DFT results

| Compound | Symmetry | Case | lab value | Theory | Remark | Result |
|---|---|---|---|---|---|---|
| rock-salt ScN | #225 | (110) biaxial strain, ε = -3% | ScN (Fm-3m): highest zone-centre phonon = 340.7 cm⁻¹ (film, spectroscopic ellipsometry) | DFT (PBEsol) | without LO-TO splitting | top zone-centre optical mode 406 cm-1 |
| MgBeGe2P4 | #82 | - | - | PET-OMAD-S (machine-learned potential) | - | volume 19.5 Å³/atom |
| L12 PtNi3 | - | (001) biaxial strain, ε = +0.5% | - | PET-OMat-S (machine-learned potential) | - | volume 12.2 Å³/atom |
| Cu2Ga2GeO6 | #12 | 9 GPa | - | hybrid DFT (HSE06) | without LO-TO splitting | top zone-centre optical mode 768 cm-1 |
| K2MgGeTe4 | #121 | - | - | PET-OMAD-S (machine-learned potential) | without LO-TO splitting | top zone-centre optical mode 261 cm-1 |
| Sc2MnOs2Sn | #164 | - | - | PBEsol+SOC | - | density of states N(E) averaged over approximately EF ± 0.2 eV 0.445 states/eV per atom; highest spin moment of any atom 3.143 μB; largest absolute orbital contribution to an atom's magnetic moment 0.034 μB |
| ordered GaP0.8Sb0.2 | #160 | 6 GPa | - | DFT (PBEsol) | - | volume 20.2 Å³/atom |
| Ra2SrBr6 | P-62m | - | - | PET-MAD-S 1.6 (machine-learned potential) | without LO-TO splitting | top zone-centre optical mode 138 cm-1 |
| Rb2Ca2SbBi | #99 | uniaxial ε_[100] = +3%, ε⊥ = 0 | - | mTASK | - | computed lowest direct bandgap 3.436 eV |
| Pd2P | #225 | - | - | PET-OMat-S (machine-learned potential) | - | Voigt–Reuss–Hill shear modulus 23.62 GPa; Young's modulus E in the Hill approximation 67.39 GPa; elastic constant C11 167.3 GPa; elastic constant C12 145.4 GPa; elastic constant C44 39.28 GPa; Poisson's ratio (Hill) 0.426 |
| Ba2SrTi3O9 | #156 | - | - | DFT (PBEsol) | - | electron effective mass 0.81 m_0 |
| ordered Sn0.5Ge0.4Si0.1 | #44 | +0.75% shear deformation between [001] and [100] | - | DFT (PBEsol) | - | density of states N(E) averaged over approximately EF ± 0.2 eV 0.095 states/eV per atom; strain energy per atom 0.174 meV per atom; shear stress τ 0.264 GPa |
| TeOBr2 | Pca21 | - | - | rVV10 | - | volume 25.6 Å³/atom |
| ordered Sn2.5Si0.5N4 | #6 | - | - | DFT (PBEsol) | - | electron effective mass 0.16 m_0 |
| ZrGeO4 | #88 | (100) biaxial strain, ε = -0.8% | unstrained ZrGeO4 (I41/a): highest zone-centre phonon = 802 cm⁻¹ (powder, Raman spectroscopy) | PET-OMAD-S (machine-learned potential) | without LO-TO splitting | top zone-centre optical mode 769 cm-1 |
| 2H-GaAs | - | - | GaAs (phase not stated): band gap = 1.43 eV (E0 gap) | MS1 | - | computed energy gap 0.64 eV |
| Ba2CdBi2 | #36 | - | - | DFT (r2SCAN) | - | electron effective mass 0.07 m_0 |
| InGa4P4Sb | R3m | on the lattice of InGa4As4Sb | - | DFT (PBEsol) | - | density of states N(E) averaged over approximately EF ± 0.2 eV 0.118 states/eV per atom |
| Ca3In3S3I2Cl | #8 | - | - | LAK | doubtful: it includes the strain energy of another functional's geometry | energy relative to the composition-weighted average of CaInSCl and CaInSI in their R3m forms -0.863 meV per atom |
| VNi5 | #123 | - | - | WC | - | computed energy gap 0.00 eV |
| BeMg2Zn2Te5 | R3m | - | - | hybrid DFT (HSE06) | - | formation enthalpy -0.72 eV/atom |
| PbSn4SeTe4 | #139 | - | - | PET-MAD-S 1.6 (machine-learned potential) | - | bulk elastic modulus 39 GPa |
| KTlAgTaSe4 | #23 | keeping the KTlInTaSe4 lattice | - | rev-vdW-DF2 | - | computed energy gap 1.14 eV |
| TlGaCl2F4 | #12 | - | - | PET-MAD-S 1.6 (machine-learned potential) | - | bulk elastic modulus 35 GPa |